LAK predicts that Zr₂CSb in No. 166 has a volume of 19 Å³/atom. HSE12s gives W₃Zn₂CdAl₆ in No. 69 a volume of 15 Å³/atom. rVV10 predicts that TiPt₃S₈ in No. 164 has a volume of 19 Å³/atom. HISS gives VAu₄ in No. 12 a volume of 17 Å³/atom. DFT (PBEsol) predicts that Sc4In2N in I4/mmm has a volume of 20 Å³/atom. rVV10 predicts that Mo₃S₃Se₂Te in No. 8 (-1.5% biaxial strain in the (001) plane) has a volume of 20 Å³/atom. DFT (PBEsol) predicts that ordered MgSe₀.₅Te₀.₅ in No. 122 (+0.75% biaxial strain in the (100) plane) has a volume of 30 Å³/atom. HISS gives CaScPt2Zn in I-4m2 a volume of 20 Å³/atom. r2SCAN+rVV10 gives Na3BrF2 in P-3m1 a volume of 16 Å³/atom. MACE-MPA-0 (machine-learned potential) gives Pd2CuSn in I4/mmm (-3% biaxial strain in the (010) plane) a volume of 15 Å³/atom. PET-OMAD-S (machine-learned potential) gives ordered Sc₀.₂₅Ga₀.₂₅Al₀.₅N in No. 65 (-1.5% uniaxial strain along [100]) a volume of 9 Å³/atom. DFT (PBEsol) predicts that Si₅C in No. 8 has a volume of 17 Å³/atom. DFT (PBEsol) gives BaRuIrGe₂ in No. 119 a volume of 20 Å³/atom. r2SCAN meta-GGA predicts that InAuI2 in C2/m (-0.5% uniaxial strain along [100]) has a volume of 40 Å³/atom. DFT (PBEsol) gives Y₂PtAu in No. 225 a volume of 21 Å³/atom. DFT (PBEsol) predicts that ordered In₀.₆₂₅Ga₀.₃₇₅As in No. 160 has a volume of 26 Å³/atom. r2SCAN meta-GGA gives MnRu₂Sn in No. 123 a volume of 15 Å³/atom. PET-OMat-S (machine-learned potential) predicts that Fe₆Ir₂RhAu₃ in No. 12 has a volume of 14 Å³/atom. HSE06+D3 predicts that Cl3F in Cmc21 has a volume of 29 Å³/atom. r2SCAN meta-GGA gives Sc₃Ir₂In₃ in No. 189 a volume of 20 Å³/atom. DFT (PBEsol) gives antimony orthophosphate (SbPO₄) in No. 63 a volume of 14 Å³/atom. DFT-LDA predicts that Sc₃Ru₂Pt in No. 123 has a volume of 16 Å³/atom. MACE-MPA-0 (machine-learned potential) predicts that Ti₄V₂CN in No. 164 has a volume of 13 Å³/atom. GFN1-xTB (tight binding) gives Ag₇Sn in No. 225 (+0.5% biaxial strain in the (111) plane) a volume of 18 Å³/atom. r2SCAN meta-GGA gives Al₂BiSbO₈ in No. 71 a volume of 11 Å³/atom. GFN1-xTB (tight binding) predicts that beta-trisilicon tetranitride (at 6 GPa) has a volume of 11 Å³/atom. As measured, Si3N4 (P63/m) at ambient pressure has a volume of 10.39 Å³/atom (150 K, diffraction). MS0 gives Cr3Si-type Nb₃Pt a volume of 17 Å³/atom. Experiment gives Nb3Pt (Pm-3n) a volume of 16.96 Å³/atom (diffraction). DFT (PBEsol) gives Sr2ZnO2ClBr in I4mm a volume of 19 Å³/atom. r2SCAN0 gives BeGeAs2 in I-42d a volume of 19 Å³/atom. HSE06 hybrid DFT predicts that W₆PtAl in No. 200 has a volume of 15 Å³/atom. MACE-MPA-0 (machine-learned potential) gives LaCoSi in No. 109 a volume of 20 Å³/atom. MACE-MPA-0 (machine-learned potential) gives La₂Rh₆BC in No. 225 a volume of 15 Å³/atom.